crystal  space group  system  functional  cell volume per atom [Å3/atom]  measured
monoclinic Ca4ClF7  No. 6  -  mBEEF  16.1  -
orthorhombic CuGeTe  No. 31  -  WC  20.6  -
triclinic Ra3Sr3S2O4  No. 2  -  r2SCAN meta-GGA  24.5  -
Ta2NbSi  Ama2  -  HSE12s  16.5  -
trigonal In2B4P3Sb3  No. 156  -  r2SCAN meta-GGA  19.4  -
cubic Ga4As3Bi  No. 215  -  r2SCAN0  24.3  -
metacinnabar (mercury(II) sulfide)  -  -  vdW-DF3-opt2  26.3  volume = 25.05 Å³/atom (diffraction)
tetragonal BaPt2As  No. 122  pressure: 0.5 GPa  HSE06 hybrid DFT  27.5  -